Computed values

TiVO3 (R-3), -1% biaxial strain in the (11-20) plane / PET-OMat-S (machine-learned potential) / strain energy E_s 1.687 meV atom⁻¹ / average of the two in-plane principal stresses (tension taken as positive) -2.418 GPa
YIn2GaN4 (#25) / PET-OMat-S (machine-learned potential) / atomic volume 12.8 A^3/atom
Li2FCl (#123) / PBEsol / theoretical density 2.241 g/cc / mean nearest-neighbour distance 2.297 Å / a 3.320 Å / cell parameter along the c axis 4.593 Å / mean bond length between the Li site and its 6 nearest neighbours 2.330 Å
CuPt-ordered Ga2AsSb (R3m), +3% uniaxial strain along [0001], other dimensions held / MACE-MPA-0 (machine-learned potential) / strain energy E_s 7.186 meV atom⁻¹ / uniaxial tensile stress (negative in compression) 2.790 GPa
W2Mo2S5Se3 (P3m1), +3.6% biaxial strain in the (0001) plane / r2SCAN+D3(BJ) / out-of-plane strain normal to (0001) -1.473 %
Be3CdO4 (#121) / r2SCAN+rVV10 / atomic volume 8.7 A^3/atom
Cs2HgF4 (#139), +3% biaxial strain in the (001) plane / MACE-MPA-0+D3(BJ) (machine-learned potential) / strain energy E_s 6.504 meV atom⁻¹ / average of the two in-plane principal stresses (tension taken as positive) 1.454 GPa
Sn3C2Ge (I-4m2), -2% uniaxial strain along [110] / r2SCAN / average DOS within approximately ±0.2 eV of the Fermi level 0.081 states/eV per atom
ordered WSe1.5S0.5, two-dimensional structure / r2SCAN (remark: without LO-TO splitting) / top zone-centre optical mode 395 cm⁻¹
Sc3CoBC3 (#8), +0.75% uniaxial strain along [100] / PBE / longest Co–neighbour distance in the first coordination sphere 2.190 Å / strain averaged over the two transverse directions -0.175 %
β-Sn-type InSb, -0.5% biaxial strain in the (001) plane / PET-OMAD-S (machine-learned potential) / atomic volume 26.5 A^3/atom; vs measured: unstrained InSb (F-43m): volume 33.85 Å³/atom (diffraction)
Ti3VC2N2 (#160), -4.5% biaxial strain in the (0001) plane / PBEsol / average DOS within approximately ±0.2 eV of the Fermi level 0.386 states/eV per atom / strain energy E_s 77.43 meV atom⁻¹ / average of the two in-plane principal stresses (tension taken as positive) -30.87 GPa
ordered Ba0.5Sr0.5HfO3 (#25), +1% biaxial strain in the (100) plane / r2SCAN (remark: doubtful) / atomic volume 14.5 A^3/atom
orthorhombic Ba2SiO4 (Pnma) / HSE06@PBE / theoretical band-gap energy 6.64 eV
ZrTiSi2 (Pmmn) / PBEsol / atomic volume 16.2 A^3/atom
RuFe6 (#12), +3% uniaxial strain along [010] / LDA / magnetic moment 2.02 μ_B/atom